Calculated properties

AgInZr2 (P4/mmm, #123) / PET-MAD-S 1.6 (machine-learned potential) / G_H: 34.64 GPa / VRH Young's modulus: 92.58 GPa / elastic stiffness constant C11: 120.6 GPa / elastic stiffness constant C12: 78.83 GPa / elastic stiffness constant C13: 82.50 GPa / elastic stiffness constant C33: 119.9 GPa
Ti4CoAg (P4/mmm), (101) surface, 11.3 Å film / EAM (force field) / surface energy γ: 1.58 J/m^2
Cd8SSeTe6 (Pm, #6) / PET-OMAD-S (machine-learned potential) / bulk elastic modulus: 43 GPa
KLiO (Cmce), (110) surface, 12.8 Å film / PBEsol+D3(BJ) / VBM depth below vacuum: 2.70 eV
In2MgRh (Cmcm, #63) / HSEsol / calculated electronic band gap: 0.00 eV
Hf2ZrTaSi2 (Fmm2) / OFR2 / calculated electronic band gap: 0.00 eV
BaYSe2H (P4/mmm) / HSE / calculated electronic band gap: 2.39 eV
AtFr(110) surface (Pm-3m, #221), film 13.2 angstroms in thickness / GGA-PBEsol / surface energy γ: 0.12 J/m^2
Bi2Cu2O2SSe (P4mm, #99), two-dimensional structure, 2-layer-thick film / r²SCAN+D3(BJ) / mean distance to the closest neighbouring atom: 2.318 Å / separation of the outermost nuclei along the surface normal: 15.71 Å / average interlayer distance d: 8.862 Å
ZrTiS2Se2 (P2/m), sheet, 1 layer / HSE06+D3(BJ) (remark: doubtful: this k-mesh is coarse for a metal) / E_vac − E_CBM: 5.43 eV
Hf2NiZr (P4/mmm, #123) / WC (remark: doubtful: it includes the strain energy of another functional's geometry) / formation energy per atom: -0.23 eV/atom
GeHfO8SiSn (Imm2, #44) / SevenNet-l3i5 (machine-learned potential) / cell volume per atom: 10.8 A^3/atom
PbAt2 (P63mc), sheet, 1 layer / r²SCAN+rVV10 / hole effective mass (harmonic mean over directions): 0.970 m₀
CrIr5 (Cmmm) / HSE (remark: doubtful: it includes the strain energy of another functional's geometry) / formation energy per atom: -0.11 eV/atom
Ca2Co3O8 (C2/m, #12), N replacing O (NO) (site 1 of 3), sublattice concentration 1/16 / GGA-PBEsol / energy of substitution: 3.25 eV
CuNb2Ni9 (P4/mmm, #123), W replacing Nb (WNb), sublattice concentration 1/8 / r²SCAN+rVV10+SOC / near-Fermi-level density of states (DOS, window half-width ≈ 0.4 eV): 0.622 states/eV per atom
RaBiO2I (Cmcm), (100) surface, 12.3 Å film / GGA-PBEsol / surface energy γ: 0.80 J/m^2
Be2Sn2PAs3 (C2), Pb substituting for Sn, 10% Pb / GGA-PBEsol / calculated width of the largest electronic gap close to E_F: 0.478 eV / calculated ε(lowest unoccupied) − ε(highest occupied): 0.478 eV
Pd2VZn(110) surface (P4/mmm, #123), film 5.8 angstroms in thickness / HSE03 / near-Fermi-level density of states (DOS, window half-width ≈ 0.2 eV): 0.615 states/eV per atom
GaIn5P4Sb2 (P3m1, #156), neutral In vacancy (VIn) (site 3 of 5), 36-atom simulation cell / HSEsol (remark: doubtful) / calculated ε(lowest unoccupied) − ε(highest occupied): 0.000 eV / net magnetic moment of the simulation cell (spin only): 0.496 Bohr magnetons / max. atomic spin moment m_s: 0.035 Bohr magnetons
Ca3Pd2Sn3(010) surface (C2/m, #12), film 11.5 angstroms in thickness / GGA-PBEsol / surface energy γ: 1.16 J/m^2
mu-phase Ni6Ta7, W replacing Ta (WTa) (15-fold site), sublattice concentration 1/28 / GGA-PBEsol / energy of substitution: 0.47 eV
FeNi2O4 (Fd-3m, #227), Mg replacing Ni (MgNi), x_Mg = 25% / GGA-PBEsol (remark: doubtful) / degree of spin polarisation around E_F: -41.24 %
Ag2CdSiS4 (I-42m), (100) surface, 5.5 Å film / LDA / calculated electronic band gap: 2.18 eV [experiment: bulk Ag2CdSiS4 (Pmn21): band gap = 2.56 eV (powder, diffuse reflectance)]